Relaxed structures from a DFT study of Cd on Si's site in Si3N4 (P63/m)

They can include metastable forms and reference structures, such as a clean host or a free molecule. Learned potentials proposed many of the starting structures, and made any amorphous part.

A periodic cell (CdN48Si35, net moment 2 μB), relaxed in HSE06:
84
Lattice="3.8028 -6.5866 5.8122 -7.6055 0 5.8122 -3.8028 -6.5866 -5.8122" pbc="T T T"
N -2.803 -8.748 -2.173
N -2.387 -4.583 -2.172
N -6.308 -6.45 -2.126
Si -4.024 -3.968 -2.128
N -1.173 -11.101 -1.023
Si -3.593 -9.297 -0.727
N -5.174 -8.572 -0.715
N -9.009 -6.817 -0.745
N -1.461 -6.753 -0.735
Si -6.184 -5.456 -0.72
Si -1.576 -5.024 -0.714
N -4.775 -4.459 -0.651
N -1.388 -1.964 -0.745
Cd -0.32 -10.538 0.728
N -7.598 -8.773 0.728
N -2.781 -8.77 0.729
N 0.042 -8.469 0.733
Si -6.006 -8.111 0.733
Si -8.977 -7.738 0.727
Si -1.474 -7.636 0.735
N -6.196 -6.388 0.745
N -2.388 -4.578 0.746
N -3.8 -2.203 0.708
Si -2.214 -1.511 0.721
Si -3.986 -3.916 0.756
Si -2.495 -12.076 2.23
Si -5.424 -11.665 2.152
N -3.848 -10.996 2.161
Si -3.595 -9.293 2.185
N -5.182 -8.565 2.19
N -8.996 -6.818 2.206
N -1.474 -6.755 2.202
Si -6.18 -5.445 2.189
Si 1.41 -5.393 2.183
Si -1.57 -5.028 2.199
N -7.545 -4.389 2.227
N -4.791 -4.429 2.187
N 0.02 -4.369 2.186
Si -7.377 -2.673 2.183
Si 0.21 -2.653 2.18
N -1.379 -1.965 2.179
Si -9.102 -5.103 2.251
N -1.162 -11.131 2.473
N -6.215 -11.205 3.617
Si -7.822 -10.524 3.588
N -2.797 -8.753 3.627
N -0.023 -8.821 3.566
Si -6.007 -8.106 3.645
Si 1.566 -8.131 3.604
Si -1.39 -7.749 3.622
N -6.182 -6.381 3.646
N 1.292 -6.438 3.563
N -2.421 -4.599 3.638
Si -4 -3.911 3.621
N -6.587 -2.163 3.63
N -3.805 -2.214 3.605
Si -2.219 -1.55 3.646
Si -5.171 -1.169 3.614
N -7.603 -8.785 3.719
Si -9 -7.757 3.66
Si -5.303 -11.692 5.007
N -3.745 -10.974 5.042
Si 1.312 -5.484 5.027
N -4.819 -4.365 5.05
Si -3.573 -9.26 5.079
N -5.159 -8.549 5.093
N -1.419 -6.808 5.077
Si -6.198 -5.387 5.071
Si -1.614 -5.081 5.084
N -7.589 -4.369 5.093
N -0.043 -4.411 5.092
Si -7.398 -2.648 5.082
N -5.924 -11.241 6.536
N -2.777 -8.774 6.537
Si -5.907 -7.978 6.535
Si -1.374 -7.751 6.528
N 1.373 -6.387 6.532
N -6.069 -6.283 6.524
N -2.457 -4.639 6.519
Si -4.013 -3.899 6.501
N -6.595 -2.142 6.537
N -4.807 -4.369 7.933
N -5.161 -8.554 7.977
N -1.418 -6.804 7.977

A periodic cell (CdN48Si35, charge +1, net moment 3 μB), relaxed in HSE06:
84
Lattice="3.8028 -6.5866 5.8122 -7.6055 0 5.8122 -3.8028 -6.5866 -5.8122" pbc="T T T"
N -2.781 -8.784 -2.158
N -2.385 -4.575 -2.172
Si -1.404 -7.745 -2.145
N -6.31 -6.443 -2.125
Si -4.025 -3.965 -2.132
N -1.187 -11.109 -1.04
Si -3.615 -9.268 -0.716
N -5.182 -8.557 -0.712
N -9.009 -6.821 -0.743
N -1.471 -6.749 -0.732
Si -6.182 -5.452 -0.718
Si -1.578 -5.016 -0.711
N -4.776 -4.453 -0.656
N -1.38 -1.967 -0.739
Cd -0.289 -10.533 0.728
N -7.597 -8.773 0.735
N -2.779 -8.775 0.733
N 0.038 -8.472 0.723
Si -6.011 -8.102 0.739
Si -8.977 -7.741 0.729
Si -1.48 -7.63 0.738
N -6.199 -6.384 0.746
N -2.386 -4.574 0.748
N -3.793 -2.2 0.709
Si -2.205 -1.521 0.726
Si -3.984 -3.914 0.753
Si -2.497 -12.067 2.239
N -3.858 -10.995 2.167
Si -3.599 -9.292 2.191
N -5.188 -8.569 2.194
N -8.998 -6.821 2.21
N -1.459 -6.753 2.204
Si -6.177 -5.442 2.188
Si 1.41 -5.392 2.172
Si -1.571 -5.027 2.198
N -7.54 -4.386 2.228
N -4.789 -4.43 2.183
N 0.023 -4.375 2.196
Si -7.368 -2.672 2.182
Si 0.214 -2.659 2.182
N -1.368 -1.958 2.187
Si -9.09 -5.104 2.264
N -1.16 -11.123 2.46
Si -7.796 -10.486 3.524
N -6.241 -11.23 3.627
N -0.021 -8.811 3.557
N -2.799 -8.747 3.63
Si 1.579 -8.152 3.609
Si -5.998 -8.097 3.65
Si -1.392 -7.748 3.622
N -6.187 -6.381 3.647
N 1.355 -6.43 3.581
N -2.42 -4.596 3.637
Si -4.002 -3.91 3.614
N -6.586 -2.162 3.632
N -3.802 -2.214 3.606
Si -2.223 -1.541 3.646
Si -5.17 -1.174 3.614
N -7.609 -8.782 3.738
Si -5.288 -11.702 5.01
N -3.746 -10.971 5.038
Si 1.224 -5.517 5.046
N -4.822 -4.367 5.043
Si -3.57 -9.258 5.083
N -5.163 -8.561 5.095
N -1.387 -6.8 5.077
Si -6.201 -5.388 5.07
Si -1.627 -5.078 5.083
N -7.589 -4.371 5.099
N -0.05 -4.39 5.099
Si -7.39 -2.653 5.085
N -5.931 -11.288 6.54
N -2.773 -8.768 6.536
Si -5.902 -7.982 6.537
Si -1.367 -7.752 6.53
N 1.377 -6.385 6.534
N -6.067 -6.289 6.526
N -2.463 -4.641 6.521
Si -4.015 -3.894 6.482
N -6.589 -2.15 6.542
N -4.813 -4.359 7.921
N -5.161 -8.565 7.975
N -1.414 -6.806 7.978
Si -1.626 -5.09 7.961

A periodic cell (CdN48Si35, net moment 2 μB), relaxed in DD-RSH-CAM:
84
Lattice="3.8028 -6.5866 5.8122 -7.6055 0 5.8122 -3.8028 -6.5866 -5.8122" pbc="T T T"
N -2.805 -8.749 -2.172
N -2.379 -4.59 -2.171
N -6.302 -6.445 -2.123
Si -4.019 -3.97 -2.127
N -1.172 -11.098 -1.032
Si -3.596 -9.297 -0.727
N -5.174 -8.57 -0.715
N -9.004 -6.825 -0.744
N -1.458 -6.759 -0.736
Si -6.173 -5.451 -0.718
Si -1.569 -5.029 -0.712
N -1.389 -1.961 -0.744
N -4.763 -4.457 -0.647
Cd -0.327 -10.529 0.729
N -7.591 -8.776 0.727
N -2.782 -8.77 0.73
N 0.047 -8.455 0.734
Si -6.003 -8.107 0.733
Si -8.973 -7.749 0.727
Si -1.48 -7.632 0.737
N -6.187 -6.385 0.747
N -2.38 -4.585 0.747
N -3.796 -2.203 0.712
Si -2.214 -1.504 0.722
Si -3.974 -3.917 0.758
Si -2.487 -12.068 2.234
N -3.846 -10.996 2.162
Si -3.597 -9.293 2.187
N -5.182 -8.563 2.191
N -8.991 -6.827 2.206
N -1.47 -6.76 2.204
Si -6.169 -5.441 2.189
Si 1.419 -5.387 2.184
Si -1.563 -5.033 2.202
N -7.539 -4.39 2.223
N -4.781 -4.427 2.189
N 0.024 -4.369 2.187
Si -7.377 -2.674 2.183
Si 0.207 -2.653 2.18
N -1.38 -1.962 2.18
Si -9.084 -5.116 2.262
N -1.163 -11.125 2.484
N -6.205 -11.212 3.619
Si -7.816 -10.527 3.589
N -2.8 -8.752 3.629
N -0.019 -8.823 3.567
Si -6.008 -8.104 3.645
Si 1.564 -8.129 3.605
Si -1.389 -7.755 3.624
N -6.176 -6.377 3.647
N 1.3 -6.436 3.562
N -2.413 -4.603 3.639
Si -3.989 -3.912 3.622
N -6.588 -2.165 3.631
N -3.801 -2.215 3.607
Si -2.219 -1.544 3.647
Si -5.171 -1.176 3.614
N -7.6 -8.788 3.719
Si -8.999 -7.766 3.66
Si -5.283 -11.705 4.997
N -3.738 -10.974 5.048
Si 1.32 -5.477 5.024
N -4.808 -4.365 5.05
Si -3.573 -9.261 5.08
N -5.162 -8.552 5.097
N -1.415 -6.814 5.078
Si -6.189 -5.381 5.071
Si -1.606 -5.087 5.085
N -7.584 -4.369 5.093
N -0.04 -4.412 5.091
Si -7.401 -2.648 5.082
N -5.928 -11.289 6.537
N -2.779 -8.773 6.539
Si -5.898 -7.964 6.536
Si -1.372 -7.756 6.529
N 1.378 -6.381 6.533
N -6.062 -6.275 6.524
N -2.448 -4.643 6.519
Si -4.002 -3.902 6.501
N -6.596 -2.145 6.537
N -4.795 -4.371 7.931
N -5.164 -8.559 7.975
N -1.414 -6.81 7.978
Si -1.614 -5.085 7.964

A periodic cell (CdN48Si35, charge +1, net moment 3 μB), relaxed in DD-RSH-CAM:
84
Lattice="3.8028 -6.5866 5.8122 -7.6055 0 5.8122 -3.8028 -6.5866 -5.8122" pbc="T T T"
N -2.804 -8.755 -2.174
N -2.402 -4.614 -2.179
N -6.232 -6.431 -2.141
Si -3.984 -3.927 -2.058
N -1.164 -11.109 -1.02
N -1.392 -1.961 -0.752
Si -3.592 -9.301 -0.73
N -5.167 -8.567 -0.715
N -8.983 -6.826 -0.747
N -1.461 -6.761 -0.736
Si -6.169 -5.447 -0.706
Si -1.571 -5.037 -0.705
N -4.767 -4.44 -0.636
Cd -0.288 -10.525 0.715
N -7.589 -8.777 0.729
N -2.773 -8.784 0.734
N 0.047 -8.459 0.742
Si -6.005 -8.107 0.729
Si -8.969 -7.754 0.725
Si -1.483 -7.631 0.735
N -6.181 -6.384 0.745
N -2.385 -4.582 0.746
N -3.793 -2.198 0.705
Si -2.207 -1.514 0.719
Si -3.974 -3.909 0.778
Si -2.584 -12.102 2.217
N -3.854 -10.975 2.162
Si -3.619 -9.265 2.18
N -5.19 -8.551 2.193
N -8.988 -6.832 2.206
N -1.48 -6.757 2.201
Si -6.167 -5.44 2.192
Si 1.414 -5.387 2.177
Si -1.566 -5.028 2.202
N -7.539 -4.387 2.223
N -4.784 -4.42 2.198
N 0.022 -4.372 2.182
Si -7.373 -2.671 2.18
Si 0.215 -2.658 2.175
N -1.373 -1.967 2.173
Si -9.071 -5.126 2.26
N -1.18 -11.117 2.498
N -0.026 -8.816 3.543
N -6.206 -11.211 3.622
Si -7.822 -10.53 3.588
N -2.78 -8.782 3.618
Si -6.016 -8.101 3.65
Si 1.576 -8.118 3.595
Si -1.398 -7.739 3.62
N -6.18 -6.376 3.646
N 1.292 -6.434 3.558
N -2.413 -4.595 3.639
Si -3.989 -3.904 3.63
N -6.588 -2.158 3.626
N -3.792 -2.203 3.605
Si -2.202 -1.557 3.642
Si -5.17 -1.177 3.611
N -7.602 -8.793 3.73
Si -9 -7.773 3.662
Si -5.275 -11.709 4.991
N -3.731 -10.977 5.041
Si 1.317 -5.475 5.018
Si -3.569 -9.263 5.08
N -5.159 -8.558 5.093
N -1.415 -6.812 5.075
Si -6.193 -5.377 5.067
Si -1.609 -5.083 5.082
N -7.594 -4.368 5.083
N -4.813 -4.357 5.052
N -0.039 -4.415 5.096
Si -7.399 -2.647 5.078
N -5.931 -11.325 6.536
N -2.774 -8.771 6.536
Si -5.892 -7.96 6.531
Si -1.37 -7.752 6.526
N 1.387 -6.379 6.538
N -6.067 -6.275 6.518
N -2.45 -4.642 6.518
Si -4.006 -3.901 6.503
N -6.595 -2.143 6.531
N -4.799 -4.373 7.933
N -5.166 -8.564 7.969
N -1.385 -6.799 7.977
Si -1.632 -5.079 7.963
